Computed values

Formula  Space group  System  Functional  Computed bandgap [eV]  measured
PtCu3  P63/mmc  -  HSE  0.0  PtCu3 (disordered fcc (A1), Fm-3m): band gap = 0 eV (metallic, no gap)
monoclinic Ba2LaTaO6  C2/m  -  DD-r2SCANH  5.9  -
pyrite-type FeTe2  Pa-3  -  HSE  0.9  FeTe2 (Pnnm): band gap = 0.35 eV (electrical transport)
monoclinic CrP2  C2/m  (100)-oriented surface, 14.1 Å slab  HSE03  0.0  -
orthorhombic ordered Cd0.5Hg0.5S  Pna2_1  (100)-oriented surface, 7.2 Å slab  sX-LDA  1.8  -
IrRhCoAl3  P4mm  (110) surface, 4.2 Å film  HSE  0.0  -
orthorhombic Sc3Se  Cmcm  (001)-oriented surface, 16.9 Å slab  HSE  0.0  -
trigonal CaSn2Te3  P-3m1  (11-20)-oriented surface, 4.5 Å slab  HSE  2.4  -
MgNbCo2  -  (110) film, approximately 9 Å thick  HSE  0.0  -
cubic ZnGaBi  F-43m  (110)-oriented surface, 13.9 Å slab  HSE  0.0  -
Nb5Te4  I4/m  (110) surface, 21.8 Å film  GGA-PBEsol  0.0  -
orthorhombic RhCuAl  Fmmm  -  HSE  0.0  -